According to MACE-MPA-0 (machine-learned potential), LuSbTe (space group I4/mmm, no. 139) (remark: without LO-TO splitting) has an ω_max(Γ) of 112 cm-1.

At the PBEsol level, NbIr3 (space group Pm-3m, no. 221) (+2% uniaxial deformation along [111]) (remark: without LO-TO splitting) shows an ω_max(Γ) of 179 cm-1.

At the PBEsol level, YHfPt4Ge2 (space group P-6m2, no. 187) (remark: without LO-TO splitting) shows an ω_max(Γ) of 203 cm-1.

According to r2SCAN, ordered LiGaS0.5Se1.5 (space group C2, no. 5) (remark: without LO-TO splitting) has an ω_max(Γ) of 364 cm-1.

At the N12 level, SiN2 (space group Pa-3, no. 205) (remark: without LO-TO splitting) shows an ω_max(Γ) of 1023 cm-1.

At the PBEsol level, Cs4AuHCl2 (space group P2/m) (+1.5% uniaxial strain along [010]) (remark: without LO-TO splitting) shows an ω_max(Γ) of 411 cm-1.

At the optB88-vdW level, cubic CaTiO3 (space group Pm-3m) (remark: doubtful: the result may have an error that comes from the set-up or the analysis; without LO-TO splitting) shows an ω_max(Γ) of 599 cm-1.

At the PBEsol level, YGaP2 (space group P-4m2, no. 115) (remark: without LO-TO splitting) shows an ω_max(Γ) of 335 cm-1.

At the PBEsol level, Rh4Pt (space group I4/m, no. 87) (remark: without LO-TO splitting) shows an ω_max(Γ) of 216 cm-1.

At the GFN1-xTB (tight binding) level, ordered AlP0.25As0.75 (space group Pmm2, no. 25) (remark: without LO-TO splitting) shows an ω_max(Γ) of 404 cm-1.

At the HISS level, ZrNbRu (space group I4mm, no. 107) (remark: without LO-TO splitting) shows an ω_max(Γ) of 287 cm-1.

At the HSE06 level, LuBiO4 (space group C2/c) (remark: without LO-TO splitting) shows an ω_max(Γ) of 669 cm-1.

At the Stillinger-Weber (force field) level, Cd4ZnS3Te2 (space group R3m) (remark: without LO-TO splitting) shows an ω_max(Γ) of 433 cm-1.

According to GFN1-xTB (tight binding), Al3PAs2 (space group P3m1, no. 156) (remark: without LO-TO splitting) has an ω_max(Γ) of 408 cm-1.

At the PBEsol level, TiCr5 (space group C2/m, no. 12) (biaxially strained by -1.6% in the (010) plane) (remark: without LO-TO splitting) shows an ω_max(Γ) of 374 cm-1.

At the r2SCAN level, TaVCo6 (space group Cmmm, no. 65) (remark: doubtful; without LO-TO splitting) shows an ω_max(Γ) of 256 cm-1.

According to PBEsol, ZrNiSi4 (space group R-3m, no. 166) (remark: without LO-TO splitting) has an ω_max(Γ) of 418 cm-1.

According to HSE06, TiPd2 (space group I4/mmm, no. 139) (+1% uniaxial deformation along [100]) (remark: without LO-TO splitting) has an ω_max(Γ) of 216 cm-1.

At the r2SCAN level, Ni2AuCd (space group P4/mmm, no. 123) (-0.5% uniaxial deformation along [100]) (remark: without LO-TO splitting) shows an ω_max(Γ) of 225 cm-1.

According to HSE06, Ti4NiAg (space group Cmmm) (on the lattice of Ti4PdAg) (remark: without LO-TO splitting) has an ω_max(Γ) of 313 cm-1.

At the r2SCAN level, TiTaWMo (space group Pmmm, no. 47) (remark: without LO-TO splitting) shows an ω_max(Γ) of 271 cm-1.

According to PBEsol, MgSO4 (space group I-4, no. 82) (+1% uniaxial deformation along [001]) (remark: without LO-TO splitting) has an ω_max(Γ) of 1111 cm-1. Experimentally, unstrained MgSO4 (Pnma) has a highest zone-centre phonon of 1256 cm⁻¹ (powder, Raman spectroscopy).

At the r2SCAN level, MgLi5 (space group P-62m) (on the lattice of MgSn5) (remark: without LO-TO splitting) shows an ω_max(Γ) of 237 cm-1.

At the r2SCAN level, AgZn2GaSe4 (space group I-42m, no. 121) (remark: without LO-TO splitting) shows an ω_max(Γ) of 249 cm-1.

According to r2SCAN, Na2CuAs (space group Cmcm, no. 63) (uniaxially strained by +2% along [001], zero transverse strain) (remark: without LO-TO splitting) has an ω_max(Γ) of 290 cm-1.

According to EAM (force field), CuAl2-type Ta2Ni (biaxially strained by +1.5% in the (001) plane) (remark: without LO-TO splitting) has an ω_max(Γ) of 313 cm-1.

According to HSE06+D3, AuPS2 (space group Cm) (+2.4% uniaxial strain along [001]) (remark: without LO-TO splitting) has an ω_max(Γ) of 694 cm-1.

According to HISS, TiCuAl2 (space group P4/mmm) (remark: without LO-TO splitting) has an ω_max(Γ) of 387 cm-1.

According to PBEsol, NaAlPH (space group P6_3mc, no. 186) (remark: without LO-TO splitting) has an ω_max(Γ) of 1605 cm-1.

At the PBEsol level, ordered BaHf0.5Ti0.5RhAs2 (space group C222, no. 21) (remark: without LO-TO splitting) shows an ω_max(Γ) of 298 cm-1.

At the LDA level, V2C (space group R-3m, no. 166) (remark: without LO-TO splitting) shows an ω_max(Γ) of 752 cm-1.

At the rev-vdW-DF2 level, Sr2CaGaN3 (space group P4/mmm, no. 123) (sheared by +5.4% between the [110] and [001] axes) (remark: without LO-TO splitting) shows an ω_max(Γ) of 780 cm-1.